Computed values

Crystal & Space group & System & lab value & Method & Remark & Maximum zone-center phonon frequency (no LO-TO splitting) [cm^-1] \\
\hline
InMoHf2 & P4/mmm, #123 & under 6 GPa & - & DFT-PBEsol & without LO-TO splitting & 206 \\
TaLuP2 & P63/mmc, #194 & - & - & SevenNet-0 (machine-learned potential) & without LO-TO splitting & 301 \\
Ag2MgSnS3Se & Cm & - & - & DFT-r2SCAN & without LO-TO splitting & 338 \\
CuCo4Sc5 & P4/mmm, #123 & - & - & PET-OMat-S (machine-learned potential) & without LO-TO splitting & 303 \\
Al4N3P & P-43m, #215 & biaxial ε_∥ = +2.25%, (001) plane & - & DFT-PBEsol & without LO-TO splitting & 564 \\
VSb2 & I4/mcm, #140 & - & - & MACE-MPA-0 (machine-learned potential) & without LO-TO splitting & 195 \\
Au3AgTa6 & Amm2, #38 & - & - & DFT-r2SCAN & without LO-TO splitting & 183 \\
InAgSe2O8 & C2/m, #12 & - & - & MACE-MPA-0 (machine-learned potential) & without LO-TO splitting & 825 \\
Ca2LiPSe & P4/mmm, #123 & -4.5% biaxial strain in (001), no Poisson relaxation & - & DFT-r2SCAN & without LO-TO splitting & 709 \\
Ga2Cu2HfMg & P-3m1, #164 & - & - & PET-OMAD-S (machine-learned potential) & without LO-TO splitting & 276 \\
TeO2 & P42/mbc, #135 & - & TeO2 (P41212): highest zone-centre phonon 786 cm⁻¹ (at 85 K, by Raman scattering, on a single crystal) & CHGNet 0.3.0+D3(BJ) (machine-learned potential) & doubtful: it relaxed to a cell whose proportions differ from the given one's by over 8%; without LO-TO splitting & 638 \\
AlInCuZr & Pmmm, #47 & - & - & DFT-PBEsol & without LO-TO splitting & 329 \\
Mn3Nb2Sc & P4/mmm, #123 & - & - & DFT-HSE06 & doubtful: the run may have ended in a false, metastable or unconverged electronic or spin state; without LO-TO splitting & 295 \\
Pt2SnSSe5 & P3m1, #156 & - & - & rVV10 & without LO-TO splitting & 283 \\
chalcopyrite GaCuTe2 & - & +3% uniaxial deformation along [100] & - & DFT-HSE06 & without LO-TO splitting & 207 \\
BiTlAg2Cl6 & R3, #146 & biaxial ε_∥ = +1%, (0001) plane & - & DFT-r2SCAN & without LO-TO splitting & 252 \\
Na6SrF8 & R-3, #148 & - & - & PET-MAD-S 1.6 (machine-learned potential) & without LO-TO splitting & 361 \\
alpha-SrSiO3 & C2/c, #15 & biaxial ε_∥ = +3.6%, (001) plane & - & DFT-r2SCAN & without LO-TO splitting & 1135 \\
YHfAg4 & Cmmm & - & - & PET-OMat-S (machine-learned potential) & without LO-TO splitting & 172 \\
MoW3Se8 & P-6m2, #187 & constrained to the W3MoS8 lattice & - & rVV10 & without LO-TO splitting & 351 \\
NiIr2 & P-3m1, #164 & - & - & DFT (LDA) & without LO-TO splitting & 281 \\
SnNiLuLi & F-43m, #216 & - & - & DFT-PBEsol & without LO-TO splitting & 386 \\
CoPt4Ni & P4/mmm & +2.25% uniaxial strain along [100] & - & DFT-r2SCAN & without LO-TO splitting & 247 \\
GaAl2As3 & Imm2 & at 3 GPa & - & DFT-PBEsol & without LO-TO splitting & 374 \\